With GGA-PBE, we obtain for phase III Na2SO4 a volume of 13 Å3/atom. In the lab, it shows a volume of 12.57 Å³/atom (diffraction).
With r²SCAN, we obtain for Lu3Mn3Ga2Si in #189 a volume of 19 Å3/atom. When Lu3Mn3Ga2Si (P-62m) is measured, the volume is 18.78 Å³/atom (diffraction).